Simulation summary

Within GGA-PBEsol, ordered Zr1.5Ti0.5N in Pm is found to have a lattice constant a of 5.278 Å, a lattice constant b of 3.212 Å, a lattice constant c of 10.48 Å, a density of 6.532 g/cm³, a mean distance to the nearest neighbour of 2.176 Å and a β of the conventional cell of 90.08 °. Zn4SnGeSi2N8 in P1 (-2% biaxial strain in the (001) plane) was studied in GGA-PBE, where its lattice constant a equals 5.127 Å, its lattice constant b equals 5.388 Å, its lattice constant c equals 6.575 Å, its density equals 5.678 g/cm³, its mean distance to the nearest neighbour equals 1.843 Å and its shortest distance from N to its first shell of neighbours equals 1.731 Å. 4H-SiC in P63mc (-3% biaxial strain in the (0001) plane) was studied in GGA-PBEsol, where its lattice constant a equals 2.987 Å, its lattice constant c equals 10.15 Å, its density equals 3.395 g/cm³, its mean distance to the nearest neighbour equals 1.845 Å, its shortest distance from Si to its first shell of neighbours equals 1.844 Å and its longest distance from Si to its first shell of neighbours equals 1.885 Å. Measurements on unstrained SiC (4-layer polytype, P63mc) find a density of 3.2 g/cm³ (ceramic, sintered, mixed 4H/6H, powder with 1.69 wt% O). Measurements on unstrained SiC (4H, P63mc) find a = 3.081, c = 10.085 Å. Within rev-vdW-DF2, CuGeO2 in P4/nmm is found to have a lattice constant a of 3.742 Å, a lattice constant c of 7.670 Å, a density of 5.201 g/cm³ and a mean distance to the nearest neighbour of 1.968 Å. Within LDA, L11 PdPt in R-3m is found to have a lattice constant a of 2.733 Å, a lattice constant c of 13.44 Å, a density of 17.28 g/cm³, a mean distance to the nearest neighbour of 2.733 Å, a shortest distance from Pd to its first shell of neighbours of 2.733 Å and a longest distance from Pd to its first shell of neighbours of 2.740 Å. Within GGA-PBEsol, AgCuAl2 intermetallic in P-6m2 ((0001)-plane biaxial strain: -1%) is found to have a lattice constant a of 2.821 Å, a lattice constant c of 8.438 Å, a density of 6.435 g/cm³, a mean distance to the nearest neighbour of 2.609 Å, a shortest distance from Ag to its first shell of neighbours of 2.781 Å and a longest distance from Ag to its first shell of neighbours of 2.821 Å. Within PBE+D3(BJ), titanium molybdenum sulfide (TiMoS4) in P-6m2 is found to have a lattice constant a of 3.219 Å, a lattice constant c of 11.86 Å, a density of 4.246 g/cm³ and a mean distance to the nearest neighbour of 2.410 Å. Within GGA-PBEsol, tungsten rhenium oxide (WReO6) in Pmma (+2% axial strain in the [100] direction) is found to have a lattice constant a of 5.440 Å, a lattice constant b of 3.771 Å, a lattice constant c of 10.53 Å, a density of 7.165 g/cm³, a mean distance to the nearest neighbour of 1.881 Å and a shortest distance from W to its first shell of neighbours of 1.886 Å. Within PBE+D3(BJ), Ca3Ga2O5Cl2 in I4/mmm (+2% axial strain in the [110] direction) is found to have a lattice constant a of 3.864 Å, a lattice constant c of 22.93 Å, a density of 3.984 g/cm³, a mean distance to the nearest neighbour of 2.220 Å, a shortest distance from Ca to its first shell of neighbours of 2.407 Å and a longest distance from Ca to its first shell of neighbours of 2.893 Å. Within GGA-PBEsol, CdB2HfO6 in R-3 is found to have a lattice constant a of 4.900 Å, a lattice constant c of 15.59 Å, a density of 6.279 g/cm³, a mean distance to the nearest neighbour of 1.545 Å, a shortest distance from Cd to its first shell of neighbours of 2.319 Å and a longest distance from Cd to its first shell of neighbours of 2.319 Å. sodium triselenide in Cmc21 was studied in GGA-PBEsol, where its lattice constant a equals 7.296 Å, its lattice constant b equals 9.475 Å, its lattice constant c equals 6.848 Å, its density equals 3.969 g/cm³ and its mean distance to the nearest neighbour equals 2.681 Å. W3NbS7Se in P3m1 (-1% biaxial strain in the (0001) plane) was studied in r2SCAN+D3(BJ), where its lattice constant a equals 3.191 Å, its lattice constant c equals 24.87 Å, its density equals 7.176 g/cm³, its mean distance to the nearest neighbour equals 2.424 Å, its shortest distance from S to its first shell of neighbours equals 2.400 Å and its longest distance from S to its first shell of neighbours equals 2.440 Å. Within PBE+D3(BJ), molybdenum rhenium telluride (MoReTe4) in P-6m2 is found to have a lattice constant a of 3.538 Å, a lattice constant c of 13.41 Å, a density of 9.057 g/cm³ and a mean distance to the nearest neighbour of 2.706 Å. Hf2ZrTiN4 in Cmmm (at 4 GPa) was studied in GGA-PBEsol, where its lattice constant a equals 6.251 Å, its lattice constant b equals 8.844 Å, its lattice constant c equals 3.133 Å, its density equals 10.59 g/cm³, its mean distance to the nearest neighbour equals 2.186 Å and its shortest distance from N to its first shell of neighbours equals 2.159 Å. dysprosium iron gallium selenide (Dy3FeGaSe7) in P63 was studied in GGA-PBE, where its lattice constant a equals 10.04 Å and its lattice constant c equals 6.462 Å. As measured, it has a = 9.996, c = 6.398 Å (293 K, X-ray diffraction). strontium titanium niobium oxide (Sr2TiNbO6) in P4/mmm ((001)-plane biaxial strain: +1.5%) was studied in GGA-PBE, where its lattice constant a equals 4.067 Å, its lattice constant c equals 7.943 Å, its density equals 5.207 g/cm³, its mean distance to the nearest neighbour equals 2.158 Å, its shortest distance from Nb to its first shell of neighbours equals 1.995 Å and its longest distance from Nb to its first shell of neighbours equals 2.033 Å. Ca4MnV3O13 in R3m was studied in PBE+U, where its lattice constant a equals 7.156 Å and its lattice constant c equals 17.25 Å. Within GGA-PBEsol, Ru3Pt intermetallic in Pmm2 (+1.6% axial strain in the [010] direction) is found to have a lattice constant a of 2.703 Å, a lattice constant b of 4.372 Å, a lattice constant c of 4.680 Å, a density of 14.96 g/cm³, a mean distance to the nearest neighbour of 2.670 Å and a shortest distance from Ru to its first shell of neighbours of 2.663 Å. Ge3Si3N8 in R3 (-3% biaxial strain in the (0001) plane) was studied in GGA-PBEsol, where its lattice constant a equals 9.091 Å, its lattice constant c equals 5.848 Å, its density equals 4.930 g/cm³, its mean distance to the nearest neighbour equals 1.741 Å, its shortest distance from N to its first shell of neighbours equals 1.717 Å and its longest distance from N to its first shell of neighbours equals 1.838 Å. Within GGA-PBEsol, tantalum manganese sulfide (Ta4MnS8) in P63/mmc (remark: not the ground state) is found to have a lattice constant a of 6.584 Å, a lattice constant c of 11.93 Å, a density of 7.678 g/cm³, a mean distance to the nearest neighbour of 2.417 Å, a shortest distance from S to its first shell of neighbours of 2.395 Å and a longest distance from S to its first shell of neighbours of 2.473 Å. ordered HgSe0.75Te0.25 in Pmm2 was studied in GGA-PBEsol, where its lattice constant a equals 4.413 Å, its lattice constant b equals 8.836 Å, its lattice constant c equals 6.225 Å, its density equals 7.981 g/cm³ and its mean distance to the nearest neighbour equals 2.681 Å. niobium telluride (Nb3Te4) in P63/m was studied in r²SCAN, where its lattice constant a equals 10.80 Å, its lattice constant c equals 3.662 Å, its density equals 7.085 g/cm³, its mean distance to the nearest neighbour equals 2.804 Å, its shortest distance from Nb to its first shell of neighbours equals 2.785 Å and its longest distance from Nb to its first shell of neighbours equals 3.026 Å. When it is measured, a = 10.671, c = 3.647 Å. 3R-indium monoselenide (-2% axial strain in the [0001] direction) was studied in PBE+D3(BJ), where its lattice constant a equals 4.053 Å, its lattice constant c equals 24.42 Å, its density equals 5.559 g/cm³, its mean distance to the nearest neighbour equals 2.662 Å, its shortest distance from Se to its first shell of neighbours equals 2.661 Å and its longest distance from Se to its first shell of neighbours equals 2.662 Å. In the lab, unstrained InSe (rhombohedral, R3m) shows a = 4.005, c = 24.96 Å (X-ray diffraction) and a density of 5.53 g/cm³. Within GGA-PBEsol, Zn2TiSnO6 in R3 (+0.5% uniaxial strain along [0001]) is found to have a lattice constant a of 5.183 Å, a lattice constant c of 13.89 Å, a density of 6.064 g/cm³, a mean distance to the nearest neighbour of 1.954 Å, a shortest distance from Zn to its first shell of neighbours of 1.966 Å and a longest distance from Zn to its first shell of neighbours of 2.237 Å.